formula, space group, case, measured, method, calculated smallest direct gap [eV]
ordered AlSe0.25S0.75, "P3m1, No. 156", on the lattice of Ga4SeS3, -, revPBE+D3(BJ), 2.289
NaBiTi2O6, "R3, No. 146", -0.8% uniaxial strain along [0001], "unstrained Bi0.5Na0.5TiO3 (rhombohedral perovskite, R3c): band gap 3.07 eV (powder, UV-vis absorption)", HSE06, 4.076
wurtzite AlN, "P6_3mc, No. 186", -, band gap 6.02 eV, AM05, 4.038
zinc blende SnC, "F-43m, No. 216", -, -, PBEsol, 0.811
TiO2, "Fd-3m, No. 227", -0.8% uniaxial strain along [001], "unstrained TiO2 (anatase, I41/amd): smallest direct gap 3.5 eV", HSE06, 4.748
K4InTaCl12, "R-3m, No. 166", -, -, PBEsol, 1.667
Ba2ZrSnO6, "P4/mmm, No. 123", "+3% biaxial strain in the (100) plane, other dimensions held", "unstrained BaZr0.5Sn0.5O3 (alloy, Pm-3m): band gap 4.2 eV (UV-vis diffuse reflectance at room temperature)", r²SCAN, 2.518
B1 RbBr, -, +1% biaxial strain in the (001) plane, unstrained RbBr (Fm-3m): band gap 7.7 eV (single crystal), r²SCAN, 4.790